Computed values

r2SCAN+rVV10 run on Ca1 Cs2 O6 P2 [R-3m] finished: atomic volume = 16.1 Å3/atom
r2SCAN+rVV10 run on rock-salt ZrN finished: atomic volume = 12.0 Å3/atom; vs expt.: volume 11.99 Å³/atom (diffraction)
GGA-PBEsol run on Be12SiB6 [Pmm2] finished: atomic volume = 7.8 Å3/atom
r²SCAN run on O16 V13 [Cm] finished: atomic volume = 9.9 Å3/atom
r²SCAN run on Ca4 Ru1 Si1 [Cm] finished: atomic volume = 30.6 Å3/atom
r2SCAN+rVV10 run on Ge7 Sn1 Te8 [R3m] finished: atomic volume = 27.9 Å3/atom
r2SCAN+rVV10 run on Cs1 Ga5 Sb6 [P42/nnm] finished: atomic volume = 31.4 Å3/atom
r2SCAN+rVV10 run on In5Bi3 [I4/mcm] finished: atomic volume = 28.2 Å3/atom
LDA run on Cd1 In1 [R-3m] finished: atomic volume = 22.5 Å3/atom
r²SCAN run on ZnGaON [P3m1] finished: atomic volume = 11.6 Å3/atom
r²SCAN run on Cs1 F6 Hg1 Zn1 [P42/mmc] finished: atomic volume = 16.8 Å3/atom
r2SCAN+U run on Mg1 Ni4 O8 [R-3m] finished: atomic volume = 10.4 Å3/atom
HSE run on Mg1 N2 Sn1 [P21/c] finished: atomic volume = 14.5 Å3/atom
r2SCAN+rVV10 run on Ga1 K1 Te2 [C2/c] finished: atomic volume = 35.0 Å3/atom
r²SCAN run on eta-carbide W6Fe6C finished: atomic volume = 12.9 Å3/atom; vs expt.: volume 12.56 Å³/atom (diffraction)
r²SCAN run on Ba4 Ga5 Mg5 Na5 Se20 Sr1 [I-4] finished: atomic volume = 27.2 Å3/atom